Computed values

With DFT (PBEsol), we obtain for B5N2P2As (I-4m2) a bulk modulus B_0 of 205 GPa.
With r2SCAN meta-GGA, we obtain for ZrSc3O (Cm, monoclinic) a bulk modulus B_0 of 88 GPa.
With SevenNet-l3i5 (machine-learned potential), we obtain for Sn3Ag2NiPd6 (C2/m, monoclinic) a bulk modulus B_0 of 136 GPa.
Calculations on Ta3NbRu4 (P4/mmm) with MACE-MPA-0 (machine-learned potential) yield a bulk modulus B_0 of 208 GPa.
With r2SCAN meta-GGA, we obtain for GaSn2Bi (I-42d) a bulk modulus B_0 of 42 GPa.
Calculations on ordered CdS0.2Se0.6Te0.2 (R3m, rhombohedral) with DFT (PBEsol) yield a bulk modulus B_0 of 51 GPa.
Calculations on Ba2PbSc4O9 (R-3m) with MACE-MPA-0+D3(BJ) (machine-learned potential) yield a bulk modulus B_0 of 131 GPa.
Calculations on SnC6Si (I-4) with GFN1-xTB (tight binding) yield a bulk modulus B_0 of 289 GPa.
With PET-OMat-S (machine-learned potential), we obtain for cubic perovskite strontium ferrate(IV) (Pm-3m, cubic) a bulk modulus B_0 of 128 GPa. Experiment gives it a bulk modulus of 146 GPa.
With DFT-LDA, we obtain for AlFe2 (P-3m1, trigonal) a bulk modulus B_0 of 186 GPa.
Calculations on InMg7 (P-6m2, hexagonal) with HSE06 hybrid DFT yield a bulk modulus B_0 of 39 GPa.
Calculations on In3Al2P3Sb2 (Cm) with DFT (PBEsol) yield a bulk modulus B_0 of 61 GPa.